First-principles data

Within PBEsol, Pb5SSe2Te2 in R3m is found to have a formation energy of -0.5 eV atom⁻¹.
tungsten trisulphide (WS3) in P6/mmm was studied in rev-vdW-DF2 (remark: doubtful: it includes the strain energy of another functional's geometry), where its formation energy equals -0.1 eV atom⁻¹.
copper indium sulfide (CuInS2) in R3m was studied in r2SCAN (remark: doubtful: it includes the strain energy of another functional's geometry), where its formation energy equals -0.6 eV atom⁻¹. In experiments on CuInS2 (I-42d), the formation enthalpy is -222 kJ/mol (give or take 0.034, from 902 to 1,110 K, by Knudsen-cell mass spectrometry).
CoNi3Si8 in I4/mmm was studied in LDA, where its formation energy equals -0.5 eV atom⁻¹.
Within rev-vdW-DF2, W2SeTe3 in P-3m1 is found to have a formation energy of -0.2 eV atom⁻¹.
La2LuNbO7 in Ama2 was studied in LDA, where its formation energy equals -3.7 eV atom⁻¹.
Within MACE-MPA-0 (machine-learned potential), BiS4V in P-6m2 (remark: doubtful: it includes the strain energy of another functional's geometry) is found to have a formation energy of -0.2 eV atom⁻¹.
Within MACE-MPA-0 (machine-learned potential), an ultrathin sheet of HfTe6Ti is found to have a formation energy of -0.6 eV atom⁻¹.
Within PBEsol, O6SbSn2Tl in Amm2 is found to have a formation energy of -1.4 eV atom⁻¹.
Within PBE, Hf2N2O in Cmc21 is found to have a formation energy of -2.1 eV atom⁻¹.
TlAu3NI in P3m1 was studied in PBEsol (remark: doubtful), where its formation energy equals 0.4 eV atom⁻¹.
Al3AsSb2 in I-4m2 was studied in r2SCAN, where its formation energy equals -0.3 eV atom⁻¹.
barium hexafluorotitanate (BaTiF6) in P2/m was studied in PET-MAD-S 1.6 (machine-learned potential), where its formation energy equals -3.5 eV atom⁻¹.
Within r2SCAN, NiPd in R-3m (R-3m starting geometry) (remark: doubtful: it includes the strain energy of another functional's geometry) is found to have a formation energy of 0.1 eV atom⁻¹.
Ge2Ir2Pd4Si in Pm was studied in PET-OMat-S (machine-learned potential), where its formation energy equals -0.4 eV atom⁻¹.
Within vdW-DF-cx, HgZnSe2 in P3m1 is found to have a formation energy of -0.4 eV atom⁻¹.